DFT results

Calculations on Heusler Co2FeIn (space group Fm-3m) with LDA (VWN) yield a Fermi velocity averaged over the Fermi surface of 4.898 10⁵ m/s and a max. atomic spin moment ms of 2.812 μ_B.
With GGA-PBE, we obtain for TaNb3CN3 (space group Pmm2) (-0.5% uniaxial strain along [001]) a mean atomic volume of 11.0 Å³/atom.
Calculations on Al4SbAs2P (space group P-42m) with PET-OMat-S (machine-learned potential) yield a single-crystal elastic constant C44 of 47.35 GPa, a ν_VRH of 0.261, an empirical-model Hv of 5.505 GPa, a polycrystalline longitudinal elastic wave velocity vl of 5.681 km/s, a transverse sound velocity vt of the polycrystalline aggregate of 3.231 km/s and a Debye temperature (elastic) of 368.7 K.
Calculations on Lu3CrO6 (space group Cmc21) with PBE+U yield a net magnetization of 0.30 Bohr magnetons per atom.
Calculations on tantalum(IV) carbide (space group F-43m) with GGA-PBEsol yield a mean atomic volume of 13.8 Å³/atom. In the lab, TaC (Fm-3m) shows a volume of 11.04 Å³/atom (diffraction).
With PET-OMat-S (machine-learned potential), we obtain for Mn2CoGaN (space group P4/mmm) (+4.5% shear strain between [100] and [001]) an E_strained − E_unstrained of 4.888 meV per atom and a τ of 3.184 GPa.
With PET-OMat-S+D3(BJ) (machine-learned potential), we obtain for ZrGeTe (space group P4/nmm) (-2.4% uniaxial strain along [001]) a mean atomic volume of 20.8 Å³/atom. In experiments on unstrained ZrGeTe (P4/nmm), the volume is 21.42 Å³/atom (diffraction).
With SevenNet-0 (machine-learned potential), we obtain for PtPdGeSi (space group Pmc21) (remark: without LO-TO splitting) a highest-frequency Γ mode without LO–TO splitting of 326 1/cm.
With GGA-PBE, we obtain for CuAlSiSe4 (space group I-4) (-1.5% biaxial strain in the (001) plane) a mean atomic volume of 22.9 Å³/atom.
With GW (G₀W₀@PBE), we obtain for Mo2S3Se (space group P3m1) (+1% uniaxial strain along [1-100], other dimensions held) (remark: doubtful) a calculated bandgap of 1.12 eV. In experiments on Mo2S3Se (alloy, P63/mmc), the optical gap is 1.79 eV (1 layer, photoluminescence).
With SCAN, we obtain for Li6SbBi (space group R-3m) (+1% biaxial strain in the (0001) plane) a calculated direct band gap of 1.433 eV.
With GGA-PBEsol, we obtain for MgCdTe2 (space group P-4m2) (+2.4% uniaxial strain along [001]) a lowest ω_opt(Γ) (< 0 if imaginary) of 43.44 1/cm.
With GGA-PBE, we obtain for antifluorite Na2Se (space group Fm-3m) (+1% uniaxial strain along [001]) an E_strained − E_unstrained of 0.144 meV per atom and an applied uniaxial stress (σ > 0 for tension) of 0.380 GPa.
Calculations on Ge2N2O (space group Cmc21) (-3% biaxial strain in the (010) plane, other dimensions held) with AM05 yield an effective mass of electrons of 0.33 m_0.
Calculations on AlB3N4 (space group Pmm2) with DFT-LDA yield a hole conductivity effective mass (directional harmonic mean) of 1.152 m_0.
With r²SCAN, we obtain for Mg2Zn5O7 (space group R3m) (+0.5% biaxial strain in the (10-10) plane) a c-axis length of 55.51 angstrom, a density of 4.856 g/cm^3, a mean NN distance of 1.975 angstrom, a minimum first-shell coordination distance d_min of Mg of 1.964 angstrom, a first-shell Mg bond distance (max.) of 1.979 angstrom and a lattice strain perpendicular to the (10-10) planes of -0.540 %.
With GGA-PBE, we obtain for SrPbHf2O6 (space group Pmm2) (-1.5% biaxial strain in the (001) plane) a unit-cell parameter a of 4.079 angstrom, a b-axis lattice constant of 8.175 angstrom, a c-axis length of 4.247 angstrom, a density of 8.768 g/cm^3, a mean NN distance of 2.147 angstrom and a minimum first-shell coordination distance d_min of Sr of 2.694 angstrom.
Calculations on CaNi2As2 (space group I4/mmm) with GGA-PBE yield a density of states N(E) averaged over approximately EF ± 0.2 eV of 0.488 states/eV per atom.
With PBE+D3(BJ), we obtain for SnPtS4 (space group P2/m) (at 1 GPa) a mean atomic volume of 19.5 Å³/atom.
With PBE0@PBE, we obtain for Ca2Cd2SbAsI2 (space group Fmm2) (+3.6% shear strain between [001] and [100]) a calculated direct band gap of 2.639 eV.
With GGA-PBEsol, we obtain for lanthanum tungsten nitride (space group R3c) a formation energy per atom of -1.18 eV/atom.
Calculations on ZrMoSiGe (space group Pmmm) with rev-vdW-DF2 yield a mean atomic volume of 16.8 Å³/atom.
Calculations on W2Ni3Co3 (space group Amm2) (on the lattice of W2Rh3Co3) with GGA-PBEsol yield a mean NN distance of 2.588 angstrom and a mean distance between the nickel site and the 12 closest atoms of 2.618 angstrom.
Calculations on Sn2PbSi (space group Pmm2) (-0.75% biaxial strain in the (001) plane) with GGA-PBE yield a mean atomic volume of 33.6 Å³/atom.
With PET-OMAD-S (machine-learned potential), we obtain for Ta3Nb3C4N2 (space group Pm) (+1.5% uniaxial strain along [001]) a mean atomic volume of 11.8 Å³/atom.
With r²SCAN, we obtain for face-centered cubic metallic silver a mean atomic volume of 17.3 Å³/atom. Experimentally, Ag (Fm-3m) has a volume of 17.06 Å³/atom (diffraction).
With GGA-PBEsol, we obtain for hexagonal disilver oxide (space group P-3m1) (+4.5% biaxial strain in the (0001) plane) a lowest ω_opt(Γ) (< 0 if imaginary) of 136.4 1/cm.
With GLLB-SC, we obtain for In3GaP4 (space group P-43m) (-2% biaxial strain in the (001) plane) an effective mass of electrons of 0.10 m_0.
With DFT-LDA, we obtain for Co3Ni5Si8 (space group Pm) a density of states N(E) averaged over approximately EF ± 0.4 eV of 0.337 states/eV per atom.
Calculations on Cd3TeO6 (space group P21/c) (-3% biaxial strain in the (010) plane) with PET-MAD-S 1.6 (machine-learned potential) yield a mean atomic volume of 12.1 Å³/atom.
With GGA-PBE, we obtain for La2Y3LuO9 (space group Cm) (-2% biaxial strain in the (100) plane) a mean atomic volume of 14.5 Å³/atom.
Calculations on Li7Cr5O12 (space group C2/m) with PBE+U yield a formation energy per atom of -2.32 eV/atom.